First-principles data

compound  space group  system  method  V/N [Å^3/atom]  lab value
LaCuMo2O6  P4/mmm  -  r2SCAN+D3(BJ)  12  -
HfSn<sub>3</sub>Se<sub>8</sub>  Cmmm  1 GPa  PBE  26  -
Hg3 S1 Se1 Te1  P3m1, trigonal  (0001) plane strained biaxially by +0.8%  PET-OMat-S (machine-learned potential)  32  -
ZnGaAlSe4  I-4  -  LDA  23  -
orthorhombic Ni<sub>4</sub>B<sub>3</sub>  -  (010) in-plane biaxial strain of +1.6%  PET-OMAD-S (machine-learned potential)  8  unstrained Ni4B3 (Pnma): volume 8.36 Å³/atom (diffraction)
Ag2ClI  R-3m  -  PBEsol  24  -
PbCdTe<sub>2</sub>  Imma  -  PBEsol  30  -
PbZnTe<sub>2</sub>  R-3m  -  PET-OMAD-S (machine-learned potential)  28  -